Computed values

- Li$_{2}$MnCl$_{4}$ in Fd$\bar{3}$m, No. 227: r2SCANh electronic band gap (r2SCANh hybrid meta-GGA) 5.40 eV, difference between the direct and fundamental band gaps (r2SCANh) 0.00 eV
- AlCrO$_{3}$ in R$\bar{3}$, No. 148: r2SCANh electronic band gap (r2SCANh hybrid meta-GGA) 4.75 eV, difference between the direct and fundamental band gaps (r2SCANh) 0.06 eV
- Ca2CuO3 in Immm: r2SCANh electronic band gap (r2SCANh hybrid meta-GGA) 2.65 eV, difference between the direct and fundamental band gaps (r2SCANh) 0.22 eV [experiment: band gap 1.7 eV (electron spectroscopy)]
- CsFeTaTe$_{4}$ in I$\bar{4}$, No. 82: r2SCANh electronic band gap (r2SCANh hybrid meta-GGA) 1.20 eV, difference between the direct and fundamental band gaps (r2SCANh) 0.03 eV
- 2H-barium manganese trioxide in P6$_{3}$/mmc, No. 194: r2SCANh electronic band gap (r2SCANh hybrid meta-GGA) 3.61 eV, difference between the direct and fundamental band gaps (r2SCANh) 0.00 eV
- NiFeO(PO$_{4}$) in C2/c, No. 15: r2SCANh electronic band gap (r2SCANh hybrid meta-GGA) 2.51 eV, difference between the direct and fundamental band gaps (r2SCANh) 0.00 eV
- SrCaFe$_{2}$O$_{4}$ in I$\bar{4}$2m, No. 121: r2SCANh electronic band gap (r2SCANh hybrid meta-GGA) 1.99 eV, difference between the direct and fundamental band gaps (r2SCANh) 0.10 eV
- BaCu$_{2}$O$_{3}$ in Cmmm, No. 65: r2SCANh electronic band gap (r2SCANh hybrid meta-GGA) 2.25 eV, difference between the direct and fundamental band gaps (r2SCANh) 0.46 eV
- Ca2FeMoO6 in P21/c: r2SCANh electronic band gap (r2SCANh hybrid meta-GGA) 0.17 eV, difference between the direct and fundamental band gaps (r2SCANh) 0.50 eV
- CsFeSiO4 in P63: r2SCANh electronic band gap (r2SCANh hybrid meta-GGA) 4.12 eV, difference between the direct and fundamental band gaps (r2SCANh) 0.00 eV
- europous carbonate in Pnma, No. 62: r2SCANh electronic band gap (r2SCANh hybrid meta-GGA) 1.63 eV, difference between the direct and fundamental band gaps (r2SCANh) 0.00 eV
- lanthanum cobaltate in Imma, No. 74: r2SCANh electronic band gap (r2SCANh hybrid meta-GGA) 1.87 eV [experiment: LaCoO3 (R-3c): band gap 0.3 eV (at an unstated temperature, by optical conductivity)]